tetragonal Sc5PSe4(100) surface in I4/m, tetragonal, 8.5 Å slab; DFT-HSE06 (remark: doubtful: it includes the strain energy of another functional's geometry); surface energy: 0.9 J/m²
wolframite NiWO4, Na atom occupying a W lattice site (Na_W), on 1 of 4 sublattice sites; DFT-r2SCAN (remark: not the ground state); substitution energy E_sub: 9.0 eV
orthorhombic TaNb3Ga2 in Amm2, orthorhombic; N12; volume: 17 Å3/atom
Bi2Sb2Se3Te3, sheet; PBEsol+D3; VBM depth below vacuum: 5.4 eV
tetragonal Zr4N3 in I4/mmm, tetragonal; r²SCAN+D3(BJ); average DOS within approximately ±0.2 eV of the Fermi level: 0.466 states/eV per atom
tetragonal Ta4NbC5 in I4/m, tetragonal; HSE12s; calculated bandgap: 0.0 eV
Mo3S5Te, P substituting for S (site 3 of 5) in a sheet, 1 in 15; r²SCAN+D3(BJ); net μ_spin per cell: 1 μ_B; largest local magnetic moment (spin contribution): 0.211 μ_B
trigonal Ba2SH2 in P-3m1, trigonal; DFT-PBEsol; volume: 25 Å3/atom
monoclinic Sc3Zn4Al2(001) surface in C2/m, monoclinic, 21.8 Å slab; N12; WF: 3.5 eV
Nb3W2Mo4 in P-3m1, (10-10) surface, 11.7 Å film; DFT-PBEsol; surface energy: 3.4 J/m²
Na2AlBS4 in C2; DFT-PBEsol; unit-cell edge length a: 8.694 Å; unit-cell edge length b: 8.155 Å; lattice constant c: 6.146 Å; mass density: 2.286 g/cm^3; mean nearest-neighbour distance: 2.189 Å; average distance between Na and its 4 nearest neighbours: 2.787 Å
triclinic Mg5Zn4Al4 in P-1, triclinic, neutral Zn on the Mg site (Zn_Mg) (4-fold site), vs. pure elements, 26 atoms/cell; DFT (LDA) (remark: doubtful: it includes the strain energy of another functional's geometry); energy of formation: 0.2 eV
triclinic CsHS2O7 in P-1, triclinic, P atom occupying an O lattice site (P_O) (site 7 of 7), on 1 of 28 sublattice sites; optB88-vdW (remark: doubtful: it includes the strain energy of another functional's geometry); substitution energy E_sub: 3.6 eV
orthorhombic BaH2TeO2F4 in Pmn2_1, orthorhombic, Al atom occupying a Te lattice site (Al_Te), on 1 of 4 sublattice sites; DFT-HSE06; calculated largest gap near E_F: 3.724 eV; calculated gap between the highest occupied and lowest unoccupied levels: 1.976 eV; net μ_spin per cell: 1 μ_B; largest local magnetic moment (spin contribution): 0.180 μ_B; vs experiment: undoped BaH2TeO2F4 (Pmn21): optical gap = 5.9 eV
cubic EuPt2 in Fd-3m, cubic; vdW-DF-cx+U+SOC; magnetic moment per atom: 2.4 Bohr magnetons per atom; vs experiment: net moment = 2.33 μB/atom (by magnetisation measurements, on a single crystal)
monoclinic Mn3Co2 in C2/c, monoclinic; PET-OMat-S (machine-learned potential); Voigt–Reuss–Hill shear modulus: 122.9 GPa; E_Hill: 286.1 GPa; polycrystalline Poisson's ratio ν (Hill average): 0.164; polycrystalline longitudinal elastic wave velocity v_l: 5.854 km/s; speed of sound (shear waves, polycrystal): 3.711 km/s; Debye temperature derived from elastic moduli: 554.5 K
monoclinic Al5GaSi6P6 in Cm, monoclinic; BEEF-vdW; volume: 21 Å3/atom
Au3Cu in Pm-3m, Pt substituting for Au, 1 in 24; AM05; average DOS within approximately ±0.4 eV of the Fermi level: 0.287 states/eV per atom
tetragonal Zr4FeGa(110) surface in P4/mcc, tetragonal, 13.7 Å slab; HISS; calculated bandgap: 0.0 eV
orthorhombic IrIn2O6(001) surface in Pnnm, orthorhombic, 17.4 Å slab; DFT-r2SCAN; surface energy: 1.5 J/m²
SiGe in C2/m, (001) surface, 20.1 Å film, hydrogen-capped; HSE06@PBE (remark: doubtful: the cell's symmetry or starting geometry may have kept it from a lower structure); VBM depth below vacuum: 4.8 eV
NbFe4B2, (100)-oriented film, ~8 Å thick, indexed on the ordered crystal's axes, outermost Fe replaced by Os; DFT-HSE06 (remark: doubtful: the cells may be in different spin or electronic states, so their differences needn't come from the stated change); WF: 5.1 eV
hexagonal Mg4IrPdIn2(11-20) surface in P-6m2, hexagonal, 11.5 Å slab; DFT-PBEsol; average DOS within approximately ±0.2 eV of the Fermi level: 0.572 states/eV per atom
Mg2ZnO3 in Ama2, (010) surface, 11.9 Å film; MS1; VBM depth below vacuum: 5.6 eV